Calculated properties

SevenNet-0 (machine-learned potential) predicts that FeB-type NiY (under biaxial strain of +2.25% in the (100) plane) has a volume of 20.4 Å³/atom. As measured, unstrained NiY (Pnma) has a volume of 20.34 Å³/atom (diffraction).
GGA-PBE gives wurtzite GaSb (P63mc) a volume of 30.0 Å³/atom.
r²SCAN predicts that NaCl-type InSb has a volume of 28.2 Å³/atom. Measurements on InSb (F-43m) find a volume of 33.85 Å³/atom (diffraction).
MACE-MPA-0 (machine-learned potential) predicts that Ni3Cu3Sn2 (Pm) (-1.5% uniaxial strain along [001]) has a volume of 13.5 Å³/atom.
rigid-ion Morse (force field) predicts that NiO (R-3m) (uniaxially strained by +1.5% along [11-20]) has a volume of 9.3 Å³/atom. Experimentally, unstrained NiO (Fm-3m) has a volume of 9.08 Å³/atom (diffraction).
r²SCAN gives TaN (I41md) (under biaxial strain of -0.5% in the (110) plane) a volume of 10.7 Å³/atom. When unstrained TaN (P6/mmm) is measured, the volume is 11.28 Å³/atom (diffraction).
GGA-PBE gives CuPtCo (P3m1) (under biaxial strain of +1.5% in the (0001) plane) a volume of 13.4 Å³/atom.
GGA-PBEsol gives cubic double perovskite BiKRb2F6 a volume of 21.2 Å³/atom. As measured, it has a volume of 20.56 Å³/atom (diffraction).
GFN1-xTB (tight binding) predicts that ordered In0.5Ga0.5P (P3m1) (uniaxially strained by +1.6% along [0001]) has a volume of 24.3 Å³/atom.
GGA-PBEsol gives pyrophanite (TiMnO3) (R-3) (under biaxial strain of -4.5% in the (0001) plane) a volume of 10.0 Å³/atom. As measured, unstrained TiMnO3 (R-3) has a volume of 10.89 Å³/atom (diffraction).
PET-MAD-S 1.6 (machine-learned potential) predicts that forsterite (Mg2SiO4) has a volume of 10.3 Å³/atom. Experimentally, it has a volume of 10.37 Å³/atom (295 K, diffraction).
GGA-PBE gives HfSi7C8 (P3m1) a volume of 11.2 Å³/atom.